{"formula": "ordered AlP0.5As0.5", "sg": "Cm", "xc": "GFN1-xTB (tight binding)", "G_H [GPa]": 33.54, "Hill-averaged Young's modulus [GPa]": 86.53, "Poisson's ratio (Voigt–Reuss–Hill average)": 0.290, "hardness (Vickers, empirical estimate) [GPa]": 5.064}
{"formula": "WMoSe3S", "sg": "P3m1", "xc": "MACE-MPA-0+D3(BJ) (machine-learned potential)", "G_H [GPa]": 35.47, "Hill-averaged Young's modulus [GPa]": 87.78, "mixing energy relative to WMoSe4 and WMoS4 in the P-6m2 structure [meV atom⁻¹]": 19.15, "Poisson's ratio (Voigt–Reuss–Hill average)": 0.237}
{"formula": "Ru2TeSe3", "sg": "P21", "xc": "PET-OMat-S (machine-learned potential)", "G_H [GPa]": 80.55, "Hill-averaged Young's modulus [GPa]": 200.6, "ω_max(Γ) of the simulation cell [1/cm]": 262.0, "mixing energy relative to RuTe2 and RuSe2 in the Pa-3 structure [meV atom⁻¹]": 24.59, "Poisson's ratio (Voigt–Reuss–Hill average)": 0.245, "longitudinal wave speed c_L in a polycrystal [km/s]": 5.395}
{"formula": "TiGeSi2N4O2", "sg": "P1", "xc": "PBE", "G_H [GPa]": 58.85, "Hill-averaged Young's modulus [GPa]": 147.8, "ω_max(Γ) of the simulation cell [1/cm]": 945.7, "mixing energy relative to GeSiN2O and TiSiN2O in the P21 structure [meV atom⁻¹]": 13.48, "Poisson's ratio (Voigt–Reuss–Hill average)": 0.255, "longitudinal wave speed c_L in a polycrystal [km/s]": 7.504}
{"formula": "Be3ZnSTe3", "sg": "R3m", "xc": "MACE-MPA-0+D3(BJ) (machine-learned potential)", "G_H [GPa]": 33.42, "Hill-averaged Young's modulus [GPa]": 85.57, "C11 [GPa]": 109.8, "C12 [GPa]": 37.62, "C13 [GPa]": 39.82, "C33 [GPa]": 132.5}
{"formula": "B1 CaSe", "xc": "PET-MAD-S 1.6 (machine-learned potential)", "G_H [GPa]": 34.92, "Hill-averaged Young's modulus [GPa]": 85.35, "C11 [GPa]": 112.8, "C12 [GPa]": 20.33, "C44 [GPa]": 28.91, "Poisson's ratio (Voigt–Reuss–Hill average)": 0.222}
{"formula": "zinc-blende GaP", "xc": "PBEsol", "G_H [GPa]": 53.53, "Hill-averaged Young's modulus [GPa]": 132.7, "C11 [GPa]": 135.1, "C12 [GPa]": 59.64, "C44 [GPa]": 67.69, "Poisson's ratio (Voigt–Reuss–Hill average)": 0.239, "experimental value": "shear modulus 56.5 GPa, Young's modulus 140 GPa, C11 140.5 GPa (298 K), C12 63 GPa (293 K), C44 70.5 GPa (single crystal, 298 K), Poisson's ratio 0.244 (isotropic average of measured elastic constants)"}
{"formula": "CoZnTe2", "sg": "P-3m1", "xc": "SevenNet-l3i5 (machine-learned potential)", "G_H [GPa]": 24.00, "Hill-averaged Young's modulus [GPa]": 64.19, "C11 [GPa]": 111.1, "C12 [GPa]": 51.46, "C13 [GPa]": 49.06, "C33 [GPa]": 80.11}